Simulation summary

Within DFT (PBE), orthorhombic Al$_2$Ga$_3$Sb$_2$As$_3$ [Imm2] is found to have a calculated lowest direct bandgap of 0.330 eV.
As measured, unstrained MgF2 (P42/mnm) has an optical gap of 11.8 eV (single crystal). Within DFT (PBEsol), rutile MgF$_2$ (-1.5% uniaxial strain along [100]) is found to have a calculated lowest direct bandgap of 6.937 eV.
An isolated sheet of Sn$_3$Se$_5$S (+3% biaxial strain in its plane) was studied in HSE06@PBE (remark: doubtful: the k-points may have missed a band edge, or a crossing of bands), where its calculated lowest direct bandgap equals 1.933 eV.
Experiment gives Ba2CaWO6 (I4/m) a band gap of 3.6 eV (powder, diffuse reflectance). Within HSE06@PBE, Ba2CaWO6 [Fm-3m] is found to have a calculated lowest direct bandgap of 4.671 eV.
Experiment gives unstrained GaN (P63mc) a band gap of 3.39 eV (bulk). Within GW (G₀W₀@PBEsol), wurtzite GaN [P63mc] (+2.4% uniaxial strain along [1-100]) is found to have a calculated lowest direct bandgap of 2.922 eV.
When Be2RbBO3F2 (R32) is measured, the optical gap is 8.18 eV (UV absorption edge). rhombohedral Be$_2$RbBO$_3$F$_2$ [R32] was studied in r2SCAN+D3(BJ), where its calculated lowest direct bandgap equals 7.036 eV.
trigonal ScLiS$_2$ [P3m1] (+2% biaxial strain in the (0001) plane) was studied in DFT-LDA, where its calculated lowest direct bandgap equals 1.626 eV.
trigonal TiSi$_2$C$_3$ [P3m1] (-1.5% biaxial strain in the (0001) plane) was studied in DFT (PBE), where its calculated lowest direct bandgap equals 1.111 eV.
In the lab, unstrained ZrO2 (monoclinic, P21/c) shows a smallest direct gap of 5.3 eV (electron energy loss spectroscopy). Within HSE06 hybrid DFT, ferroelectric orthorhombic ZrO$_2$ (+2% biaxial strain in the (100) plane) is found to have a calculated lowest direct bandgap of 5.605 eV.
As measured, Zn2MgO3 (alloy, P63mc) has a band gap of 3.99 eV (film, optical transmission). Within HSE06@PBE, hexagonal Zn$_2$MgO$_3$ [P6$_3$mc] (+2.4% uniaxial strain along [1-100]) is found to have a calculated lowest direct bandgap of 3.125 eV.
Experiment gives unstrained TiSrO3 (cubic perovskite, Pm-3m) a smallest direct gap of 3.75 eV (Γ-Γ). cubic TiSrO$_3$ (+2.4% uniaxial strain along [110]) was studied in DFT (PBE), where its calculated lowest direct bandgap equals 2.111 eV.
Within PBE0, orthorhombic Ti$_2$CaSrO$_6$ [Cmcm] is found to have a calculated lowest direct bandgap of 4.219 eV.
Within DFT-LDA, Al4Se3S [P3m1] (on the lattice of Ga4Se3S) is found to have a calculated lowest direct bandgap of 1.675 eV.
Within HSE06@PBE, Zn2SSe [Cm] (+1.8% shear strain between [001] and [010]) is found to have a calculated lowest direct bandgap of 2.761 eV.
tetragonal perovskite TiPbO$_3$ (+1.5% uniaxial strain along [110]) was studied in GLLB-SC, where its calculated lowest direct bandgap equals 3.463 eV.
rhombohedral TiSnPb$_2$O$_6$ [R3m] (+1% biaxial strain in the (0001) plane) was studied in DFT (PBEsol), where its calculated lowest direct bandgap equals 2.470 eV.
Within DFT (PBE), cubic Si$_5$Ge$_3$ [P$\bar{4}$3m] (-1.2% biaxial strain in the (111) plane) is found to have a calculated lowest direct bandgap of 0.428 eV.
Within DFT (PBEsol), an isolated sheet of Sn$_3$CdO$_4$ (remark: doubtful) is found to have a calculated lowest direct bandgap of 1.848 eV.
Within HSE06@PBE, monoclinic Sn$_3$Ge$_2$SiN$_8$ [Pm] (+1.5% uniaxial strain along [100], other dimensions held) is found to have a calculated lowest direct bandgap of 1.933 eV.
orthorhombic AlIn$_3$As$_4$ [Pmm2] was studied in DFT (PBEsol) (remark: doubtful: the gap is so narrow that the bands may be crossed or inverted), where its calculated lowest direct bandgap equals 0.103 eV.
orthorhombic SiGe [Ama2] (+1.6% uniaxial strain along [100]) was studied in GW (G₀W₀@PBEsol), where its calculated lowest direct bandgap equals 0.777 eV.
Experiment gives Cs0.5Rb0.5SnI3 (alloy, Pnma) a band gap of 1.5 eV (film, photoluminescence peak). tetragonal Sn$_2$RbCsI$_6$ [P4/mmm] was studied in HSE06@PBE, where its calculated lowest direct bandgap equals 0.420 eV.
orthorhombic SiSe$_2$ [Ibam] was studied in HSE03, where its calculated lowest direct bandgap equals 2.484 eV.
As measured, ZnCdSe2 (alloy, F-43m) has a band gap of 2.1 eV (experimental value quoted from Adachi's 2009 compilation). rhombohedral ZnCdSe$_2$ [R3m] was studied in HSE06 hybrid DFT, where its calculated lowest direct bandgap equals 1.679 eV.